Q: What does DFT (PBEsol) give for In4AlP4Sb (Imm2) (+1.5% uniaxial strain along [010], other dimensions held)?
A: The computed smallest direct gap is 0.210 eV.

Q: What does HISS give for GeCu2O4 (Fddd) (+2% biaxial strain in the (110) plane)?
A: The volume is 11 Å³/atom.

Q: What does DFT (PBEsol) give for VTiZrSi6 (Cm)?
A: The density is 4.653 g/cm³, the mean distance to the nearest neighbour is 2.584 Å, the lattice constant a is 4.528 Å, the lattice constant b is 8.381 Å, the lattice constant c is 6.896 Å and the β of the conventional cell is 102.0 °.

Q: What does DFT (PBEsol) give for Al4CdP4S (R3m)?
A: The volume is 21 Å³/atom.

Q: What does HSE06 hybrid DFT give for Hf2ReS3Te3 (P3m1)?
A: The density of states within about 0.2 eV of the Fermi level is 0.314 states/eV per atom.

Q: What does rev-vdW-DF2 give for CdK2GeSe4 (I-4)?
A: The computed band gap is 1.4 eV.

Q: What does HSE06 hybrid DFT give for HfZrRe4 (F-43m) (remark: without LO-TO splitting)?
A: The highest zone-center phonon frequency is 253 cm-1.

Q: What does HSE06 hybrid DFT give for Ta2HfC3 (Immm)?
A: The elastic Debye temperature is 601.7 K.

Q: What does r2SCAN meta-GGA give for Cd4K2Cs2AsP3 (Cm)?
A: The density is 4.322 g/cm³, the mean distance to the nearest neighbour is 2.938 Å, the lattice constant a is 22.87 Å, the lattice constant b is 4.452 Å, the lattice constant c is 7.706 Å and the β of the conventional cell is 109.7 °.

Q: What does DFT-LDA give for AlInBSb3 (Pmn2_1)?
A: The formation energy is 0.2 eV/atom.

Q: What does PET-OMat-S (machine-learned potential) give for AlZn2YMg (I-4m2)?
A: The lowest optical phonon at the zone centre (negative if imaginary) is 94.99 cm⁻¹.

Q: What does DFT (PBEsol) give for δ-TaNO (-3% biaxial strain in the (001) plane)?
A: The computed smallest direct gap is 2.098 eV.
In the lab, unstrained TaNO (C2/m) shows a smallest direct gap of 2.59 eV (powder, optical).